Relaxed structures from a DFT study of C on Se's site in Bi2Se3 (R-3m)

They can include metastable forms and reference structures, such as a clean host or a free molecule. Learned potentials proposed many of the starting structures, and made any amorphous part.

A periodic cell (Bi20CSe29, charge +3, net moment 1 μB), relaxed in DD-RSH-CAM:
50
Lattice="-10.3616 3.5894 0 -4.1447 -4.7858 -9.76 -6.217 -5.9823 9.76" pbc="T T T"
Bi -12.291 -2.378 -7.981
Bi -8.296 -2.377 -7.836
Se -12.355 -0.017 -6.379
Se -10.355 -3.593 -6.344
Se -6.204 -3.618 -6.346
Se -14.528 -1.319 -4.679
Se -8.282 -4.855 -3.499
Se -16.512 -4.794 -3.52
Se -12.474 -4.813 -3.547
Se -10.431 -1.259 -3.487
Se -6.231 -1.304 -3.541
C -14.568 -1.229 -2.929
Bi -14.454 -6.013 -2.065
Bi -10.336 -6.066 -2.036
Bi -18.657 -6.011 -1.996
Bi -8.289 -2.424 -2.006
Bi -10.382 1.145 -1.979
Bi -6.174 -6.034 -1.891
Bi -4.156 -2.56 -1.943
Bi -12.512 -2.399 -1.919
Se -8.27 -7.21 -0.089
Se -12.458 -0.042 -0.061
Se -8.255 -0.049 -0.054
Se -12.425 -7.242 -0.006
Se -14.517 -3.63 -0.036
Se -6.217 -3.62 -0.026
Se -10.443 -3.475 0.029
Se -16.66 -7.308 0.069
Se -4.009 -0.11 0.09
Bi -10.334 -8.406 1.805
Bi -10.385 -1.409 1.817
Bi -2.203 -1.188 1.812
Bi -12.453 -4.878 1.949
Bi -8.256 -4.872 1.938
Bi -16.521 -4.762 1.933
Bi -14.496 -1.229 1.892
Bi -6.268 -1.244 1.897
Se -10.353 -6.028 3.424
Se -8.324 -2.464 3.423
Se -12.418 -2.446 3.432
Se -4.138 -2.398 3.41
Se -14.526 -6 3.497
Se -6.207 -5.994 3.483
Se -14.484 -3.661 6.221
Se -10.354 -3.659 6.234
Se -6.202 -3.618 6.217
Se -8.304 -7.274 6.257
Bi -12.489 -4.877 7.684
Bi -8.285 -4.86 7.767
Se -16.529 -2.396 9.671

A periodic cell (Bi20CSe29, charge +2, net moment 2 μB), relaxed in DD-RSH-CAM with forces of up to 0.31 eV/Å left:
50
Lattice="-10.3616 3.5894 0 -4.1447 -4.7858 -9.76 -6.217 -5.9823 9.76" pbc="T T T"
Bi -12.295 -2.346 -7.978
Bi -8.263 -2.374 -7.867
Se -10.344 -3.568 -6.37
Se -6.251 -3.579 -6.377
Se -12.381 0.004 -6.382
Se -14.506 -1.594 -4.708
Se -16.534 -4.792 -3.511
Se -12.502 -4.824 -3.542
Se -8.279 -4.829 -3.494
Se -6.231 -1.303 -3.529
Se -10.429 -1.246 -3.495
C -14.511 -1.328 -2.908
Bi -14.469 -6.002 -2.052
Bi -10.35 -6.051 -2.034
Bi -18.66 -5.983 -1.977
Bi -4.147 -2.645 -2.004
Bi -8.304 -2.406 -2.001
Bi -10.379 1.14 -1.968
Bi -6.124 -5.983 -1.926
Bi -12.567 -2.365 -1.934
Se -8.293 -7.195 -0.068
Se -16.723 -7.275 0.038
Se -12.424 -7.208 -0.043
Se -14.502 -3.637 -0.02
Se -6.21 -3.62 -0.02
Se -12.44 -0.04 -0.043
Se -8.262 -0.038 -0.038
Se -10.364 -3.512 0.094
Se -4.016 -0.135 0.071
Bi -10.331 -8.379 1.795
Bi -10.361 -1.418 1.816
Bi -2.216 -1.147 1.818
Bi -12.439 -4.876 1.941
Bi -8.258 -4.861 1.934
Bi -16.535 -4.753 1.921
Bi -14.491 -1.227 1.897
Bi -6.272 -1.236 1.899
Se -10.34 -6.028 3.437
Se -8.304 -2.456 3.445
Se -12.407 -2.449 3.429
Se -4.151 -2.384 3.411
Se -14.521 -6.009 3.471
Se -6.181 -6 3.482
Se -14.476 -3.654 6.247
Se -6.223 -3.596 6.22
Se -8.291 -7.271 6.262
Se -10.374 -3.664 6.253
Bi -12.495 -4.877 7.712
Bi -8.285 -4.855 7.775
Se -16.56 -2.393 9.676

A periodic cell (Bi20CSe29, charge +1, net moment 1 μB), relaxed in DD-RSH-CAM:
50
Lattice="-10.3616 3.5894 0 -4.1447 -4.7858 -9.76 -6.217 -5.9823 9.76" pbc="T T T"
Bi -8.279 -2.395 -7.888
Bi -12.304 -2.326 -7.927
Se -10.352 -3.566 -6.355
Se -6.291 -3.563 -6.36
Se -12.332 0.022 -6.386
Se -14.499 -1.373 -4.806
Se -12.508 -4.842 -3.556
Se -16.517 -4.817 -3.519
Se -8.28 -4.824 -3.512
Se -6.242 -1.327 -3.535
Se -10.428 -1.236 -3.509
C -14.542 -1.322 -2.941
Bi -18.648 -5.993 -1.957
Bi -14.468 -6.018 -2.033
Bi -10.344 -6.04 -2.041
Bi -6.066 -5.998 -1.976
Bi -4.149 -2.699 -2.021
Bi -12.635 -2.368 -1.983
Bi -8.319 -2.413 -2.014
Bi -10.384 1.124 -1.964
Se -16.722 -7.289 0.009
Se -12.417 -7.217 -0.031
Se -8.331 -7.207 -0.039
Se -14.488 -3.634 -0.042
Se -6.22 -3.625 0
Se -12.43 -0.04 -0.03
Se -8.267 -0.04 -0.029
Se -10.359 -3.519 0.106
Se -4.009 -0.139 0.104
Bi -10.317 -8.361 1.787
Bi -10.369 -1.406 1.802
Bi -12.442 -4.875 1.949
Bi -8.266 -4.854 1.917
Bi -16.518 -4.751 1.901
Bi -14.493 -1.218 1.894
Bi -6.263 -1.237 1.883
Bi -2.193 -1.128 1.904
Se -10.35 -6.02 3.447
Se -8.299 -2.453 3.434
Se -12.409 -2.446 3.429
Se -4.162 -2.397 3.433
Se -14.529 -6.009 3.463
Se -6.175 -6.006 3.471
Se -6.232 -3.599 6.244
Se -8.276 -7.28 6.252
Se -14.457 -3.663 6.278
Se -10.369 -3.685 6.27
Bi -12.476 -4.911 7.743
Bi -8.29 -4.888 7.794
Se -16.557 -2.396 9.697

A periodic cell (Bi20CSe29, net moment 2 μB), relaxed in DD-RSH-CAM:
50
Lattice="-10.3616 3.5894 0 -4.1447 -4.7858 -9.76 -6.217 -5.9823 9.76" pbc="T T T"
Bi -12.426 -2.398 -7.852
Bi -8.263 -2.414 -7.856
Se -14.502 -3.577 -6.329
Se -10.34 -3.59 -6.318
Se -6.195 -3.604 -6.324
Se -12.433 -0.017 -6.305
Se -12.478 -4.768 -3.485
Se -8.273 -4.764 -3.491
Se -16.542 -4.749 -3.478
Se -6.226 -1.253 -3.48
Se -10.421 -1.177 -3.506
C -14.526 -1.171 -2.721
Bi -6.108 -5.849 -2.001
Bi -4.182 -2.54 -1.999
Bi -8.356 -2.369 -1.954
Bi -12.596 -2.275 -1.994
Bi -14.504 -5.97 -1.942
Bi -18.616 -5.936 -1.935
Bi -10.376 -5.939 -1.947
Bi -10.362 1.215 -1.948
Se -16.572 -7.205 -0.016
Se -12.418 -7.193 -0.037
Se -8.287 -7.178 0.007
Se -14.524 -3.631 0.018
Se -10.344 -3.603 0.026
Se -6.232 -3.573 -0.014
Se -12.428 0.019 0
Se -8.284 -0.004 -0.02
Se -4.138 0.005 -0.002
Bi -10.324 -8.386 1.888
Bi -16.558 -4.785 1.914
Bi -12.423 -4.807 1.905
Bi -8.302 -4.779 1.882
Bi -14.502 -1.225 1.925
Bi -10.35 -1.206 1.898
Bi -6.204 -1.203 1.896
Bi -2.055 -1.199 1.89
Se -10.339 -5.989 3.438
Se -12.418 -2.398 3.439
Se -8.276 -2.372 3.438
Se -4.129 -2.388 3.434
Se -14.49 -5.981 3.461
Se -6.204 -5.99 3.451
Se -8.313 -7.241 6.278
Se -14.493 -3.583 6.303
Se -10.365 -3.61 6.287
Se -6.221 -3.588 6.313
Bi -12.43 -4.792 7.825
Bi -8.302 -4.801 7.813
Se -16.556 -2.386 9.732

A periodic cell (Bi20CSe29, charge -1, net moment 1 μB), relaxed in DD-RSH-CAM:
50
Lattice="-10.3616 3.5894 0 -4.1447 -4.7858 -9.76 -6.217 -5.9823 9.76" pbc="T T T"
Bi -12.423 -2.392 -7.841
Bi -8.264 -2.421 -7.844
Se -14.495 -3.571 -6.315
Se -10.354 -3.569 -6.299
Se -6.193 -3.59 -6.293
Se -12.444 -0.009 -6.288
Se -16.531 -4.775 -3.477
Se -12.474 -4.787 -3.476
Se -8.289 -4.755 -3.493
Se -6.251 -1.26 -3.496
Se -10.419 -1.175 -3.502
C -14.511 -1.19 -2.797
Bi -6.051 -5.859 -2.032
Bi -4.158 -2.59 -2.031
Bi -8.348 -2.379 -1.958
Bi -12.621 -2.278 -2.025
Bi -14.498 -5.981 -1.925
Bi -18.613 -5.935 -1.917
Bi -10.356 -5.942 -1.926
Bi -10.361 1.207 -1.936
Se -20.706 -7.172 -0.011
Se -16.568 -7.198 -0.004
Se -12.423 -7.181 -0.011
Se -8.301 -7.177 0.023
Se -14.53 -3.623 0.019
Se -10.349 -3.597 0.031
Se -6.248 -3.571 0.016
Se -12.41 0.018 0.018
Se -8.284 -0.003 0.004
Se -4.137 0.013 0.035
Bi -10.327 -8.365 1.907
Bi -16.567 -4.78 1.921
Bi -12.43 -4.789 1.907
Bi -8.307 -4.77 1.876
Bi -14.511 -1.201 1.914
Bi -10.36 -1.205 1.91
Bi -6.205 -1.197 1.903
Bi -2.064 -1.187 1.909
Se -6.197 -5.973 3.444
Se -12.431 -2.379 3.448
Se -8.281 -2.375 3.448
Se -14.498 -5.964 3.451
Se -10.359 -5.973 3.455
Se -4.133 -2.387 3.45
Se -8.266 -7.229 6.263
Se -14.484 -3.589 6.328
Se -10.362 -3.626 6.309
Se -6.218 -3.591 6.331
Bi -12.423 -4.834 7.838
Bi -8.296 -4.83 7.837

A periodic cell (Bi20CSe29, charge -2), relaxed in DD-RSH-CAM:
50
Lattice="-10.3616 3.5894 0 -4.1447 -4.7858 -9.76 -6.217 -5.9823 9.76" pbc="T T T"
Bi -12.42 -2.391 -7.826
Bi -8.258 -2.429 -7.845
Se -14.498 -3.583 -6.309
Se -10.358 -3.557 -6.287
Se -6.197 -3.582 -6.293
Se -12.444 -0.001 -6.287
Se -16.516 -4.806 -3.47
Se -12.497 -4.819 -3.475
Se -8.328 -4.717 -3.492
Se -6.293 -1.261 -3.484
Se -10.421 -1.129 -3.499
C -14.527 -1.181 -2.919
Bi -5.957 -5.791 -2.09
Bi -4.163 -2.699 -2.09
Bi -12.738 -2.213 -2.081
Bi -8.385 -2.362 -1.968
Bi -14.496 -6.004 -1.933
Bi -18.588 -5.925 -1.914
Bi -10.361 -5.924 -1.937
Bi -10.349 1.219 -1.943
Se -20.704 -7.164 -0.002
Se -16.579 -7.205 0.005
Se -12.422 -7.195 -0.007
Se -8.3 -7.168 0.021
Se -14.523 -3.657 0.024
Se -10.374 -3.595 0.034
Se -6.279 -3.545 0.038
Se -12.372 0.031 0.029
Se -8.276 0.002 0.02
Se -4.125 -0.003 0.034
Bi -10.32 -8.353 1.903
Bi -16.569 -4.783 1.904
Bi -12.438 -4.804 1.89
Bi -8.31 -4.764 1.861
Bi -14.517 -1.198 1.879
Bi -10.364 -1.199 1.897
Bi -6.208 -1.207 1.901
Bi -2.056 -1.19 1.904
Se -14.51 -5.967 3.44
Se -6.183 -5.964 3.422
Se -12.442 -2.384 3.415
Se -8.269 -2.382 3.447
Se -4.125 -2.401 3.446
Se -10.356 -5.983 3.458
Se -8.224 -7.223 6.259
Se -10.356 -3.665 6.312
Se -14.452 -3.578 6.338
Se -6.207 -3.589 6.338
Bi -12.418 -4.861 7.842
Bi -8.281 -4.855 7.838

A periodic cell (Bi20CSe29), relaxed in DD-RSH-CAM with forces of up to 0.16 eV/Å left:
50
Lattice="-10.3616 3.5894 0 -4.1447 -4.7858 -9.76 -6.217 -5.9823 9.76" pbc="T T T"
Se -4.174 -4.796 -9.698
Bi -8.306 -2.368 -7.783
Bi -12.443 -2.235 -7.568
Se -6.245 -3.464 -6.257
Se -10.338 -3.521 -6.242
Se -12.377 0.153 -6.247
Se -14.5 -2.906 -5.481
C -14.507 -2.023 -3.781
Se -8.313 -4.8 -3.55
Se -16.672 -4.953 -3.493
Se -12.389 -4.96 -3.478
Se -10.371 -1.189 -3.522
Se -6.191 -1.202 -3.439
Bi -5.933 -5.983 -2.43
Bi -12.728 -2.359 -2.403
Bi -10.286 -6.03 -1.969
Bi -8.296 -2.373 -1.955
Bi -14.525 -6.005 -1.904
Bi -4.122 -2.373 -1.913
Bi -10.384 1.154 -1.867
Bi -18.675 -6.013 -1.822
Se -12.431 -7.163 -0.006
Se -8.254 -7.175 0.027
Se -14.502 -3.57 -0.021
Se -10.388 -3.477 0.04
Se -6.218 -3.543 0.002
Se -4.075 -0.182 -0.036
Se -12.429 0.042 0.047
Se -8.313 -0.017 -0.001
Se -16.657 -7.224 0.068
Bi -16.528 -4.702 1.839
Bi -10.385 -1.369 1.766
Bi -10.31 -8.31 1.88
Bi -12.46 -4.789 1.883
Bi -8.27 -4.791 1.888
Bi -14.481 -1.154 1.858
Bi -6.245 -1.238 1.889
Bi -2.041 -1.107 2.145
Se -14.499 -5.991 3.446
Se -6.19 -5.951 3.42
Se -10.35 -5.946 3.432
Se -12.438 -2.404 3.408
Se -8.308 -2.395 3.419
Se -4.186 -2.371 3.483
Se -8.29 -7.165 6.338
Se -10.368 -3.622 6.348
Se -6.208 -3.597 6.329
Se -14.51 -3.61 6.375
Bi -12.447 -4.799 7.879
Bi -8.282 -4.796 7.892

A periodic cell (Bi20CSe29, charge +4, net moment 2 μB), relaxed in DD-RSH-CAM with forces of up to 0.10 eV/Å left:
50
Lattice="-10.3616 3.5894 0 -4.1447 -4.7858 -9.76 -6.217 -5.9823 9.76" pbc="T T T"
Bi -12.359 -2.501 -7.951
Bi -8.4 -2.299 -7.876
Se -10.355 -3.599 -6.332
Se -5.736 -3.788 -6.064
Se -14.525 -3.052 -6.007
Se -12.851 -0.239 -6.023
C -14.485 -1.161 -5.919
Se -6.21 -1.211 -3.466
Se -16.554 -4.785 -3.426
Se -12.395 -4.773 -3.421
Se -8.249 -4.807 -3.427
Se -10.402 -1.24 -3.381
Bi -18.697 -5.982 -1.964
Bi -14.498 -5.977 -1.976
Bi -10.321 -6.01 -1.945
Bi -6.181 -5.966 -1.879
Bi -8.233 -2.408 -1.933
Bi -4.181 -2.357 -1.859
Bi -10.39 1.245 -1.887
Bi -12.332 -2.441 -1.849
Se -4.133 -0.157 -0.084
Se -10.336 -10.74 0.005
Se -8.181 -7.142 -0.023
Se -6.233 -3.605 0.032
Se -10.486 -3.457 0.034
Se -16.509 -7.251 0.135
Se -12.393 -7.187 0.072
Se -14.618 -3.654 0.137
Se -12.454 0.02 0.085
Se -8.301 0.015 0.067
Bi -10.319 -8.204 1.798
Bi -2.171 -1.286 1.808
Bi -16.494 -4.688 1.895
Bi -10.379 -1.281 1.922
Bi -12.45 -4.805 2.035
Bi -8.226 -4.774 2.023
Bi -6.247 -1.253 1.968
Bi -14.495 -1.186 2.001
Se -14.547 -6.014 3.505
Se -10.344 -5.961 3.497
Se -6.227 -5.964 3.539
Se -12.42 -2.388 3.519
Se -8.313 -2.39 3.517
Se -4.132 -2.371 3.49
Se -8.331 -7.183 6.348
Se -14.547 -3.605 6.28
Se -10.371 -3.591 6.301
Se -6.184 -3.587 6.282
Bi -12.478 -4.786 7.753
Bi -8.281 -4.789 7.848

A periodic cell (Bi20CSe29, charge +4), relaxed in DD-RSH-CAM with forces of up to 0.12 eV/Å left:
50
Lattice="-10.3616 3.5894 0 -4.1447 -4.7858 -9.76 -6.217 -5.9823 9.76" pbc="T T T"
Bi -12.326 -2.536 -7.928
Bi -8.399 -2.349 -7.87
Se -10.365 -3.65 -6.298
Se -5.704 -3.806 -5.996
Se -14.573 -3.038 -6.027
C -14.501 -1.182 -6.016
Se -12.869 -0.323 -5.986
Se -6.231 -1.254 -3.466
Se -16.523 -4.753 -3.43
Se -8.22 -4.786 -3.432
Se -12.439 -4.742 -3.418
Se -10.447 -1.218 -3.414
Bi -18.664 -5.952 -1.976
Bi -14.507 -5.987 -2.017
Bi -10.287 -6.019 -1.97
Bi -8.269 -2.393 -1.954
Bi -6.048 -5.847 -1.913
Bi -4.202 -2.579 -1.889
Bi -12.408 -2.37 -1.895
Bi -10.392 1.268 -1.908
Se -10.329 -10.735 0.008
Se -8.272 -7.137 0.003
Se -6.21 -3.609 0
Se -4.13 -0.044 -0.025
Se -12.382 -7.174 0.097
Se -14.636 -3.643 0.143
Se -10.448 -3.434 0.115
Se -12.484 0.047 0.067
Se -8.288 0.009 0.06
Se -16.488 -7.281 0.198
Bi -10.308 -8.169 1.726
Bi -2.232 -1.255 1.759
Bi -16.439 -4.655 1.92
Bi -10.374 -1.36 1.915
Bi -8.249 -4.788 1.998
Bi -14.493 -1.174 2.032
Bi -6.243 -1.248 1.952
Bi -12.443 -4.801 2.052
Se -14.547 -5.962 3.518
Se -10.321 -5.952 3.489
Se -12.416 -2.386 3.544
Se -8.303 -2.396 3.508
Se -4.146 -2.355 3.49
Se -6.214 -5.939 3.553
Se -14.53 -3.589 6.29
Se -10.367 -3.613 6.3
Se -6.158 -3.574 6.296
Se -8.341 -7.207 6.363
Bi -12.468 -4.834 7.751
Bi -8.319 -4.846 7.882

A periodic cell (Bi20CSe29, charge +3, atomic moments summing to 0.7 μB), relaxed in r2SCAN+rVV10 with forces of up to 0.29 eV/Å left:
50
Lattice="-10.3616 3.5894 0 -4.1447 -4.7858 -9.76 -6.217 -5.9823 9.76" pbc="T T T"
Bi -12.318 -2.382 -7.966
Bi -8.314 -2.386 -7.866
Se -6.226 -3.599 -6.362
Se -12.358 -0.01 -6.384
Se -10.369 -3.599 -6.334
Se -14.516 -1.363 -4.681
Se -12.466 -4.799 -3.555
Se -8.259 -4.853 -3.512
Se -16.517 -4.784 -3.548
Se -10.423 -1.264 -3.502
Se -6.22 -1.3 -3.545
C -14.567 -1.247 -2.935
Bi -14.466 -6.009 -2.076
Bi -10.336 -6.052 -2.049
Bi -18.659 -6.007 -2.012
Bi -8.286 -2.428 -2.012
Bi -10.38 1.149 -1.994
Bi -6.189 -6.054 -1.871
Bi -4.162 -2.547 -1.932
Bi -12.472 -2.423 -1.887
Se -8.28 -7.196 -0.086
Se -12.454 -0.032 -0.054
Se -8.258 -0.047 -0.051
Se -12.43 -7.219 -0.024
Se -14.5 -3.645 -0.038
Se -6.23 -3.625 -0.02
Se -10.429 -3.48 0.023
Se -16.676 -7.303 0.051
Se -4.011 -0.12 0.085
Bi -10.34 -8.407 1.8
Bi -10.386 -1.388 1.835
Bi -2.184 -1.188 1.841
Bi -16.518 -4.772 1.924
Bi -14.5 -1.226 1.898
Bi -6.257 -1.243 1.905
Bi -12.439 -4.872 1.961
Bi -8.266 -4.869 1.954
Se -10.353 -6.047 3.449
Se -12.423 -2.425 3.45
Se -8.331 -2.447 3.445
Se -4.129 -2.406 3.428
Se -14.524 -6.01 3.497
Se -6.207 -5.994 3.498
Se -8.322 -7.274 6.243
Se -14.472 -3.661 6.216
Se -10.348 -3.659 6.226
Se -6.217 -3.613 6.196
Bi -12.47 -4.877 7.698
Bi -8.289 -4.866 7.768
Se -16.526 -2.399 9.666
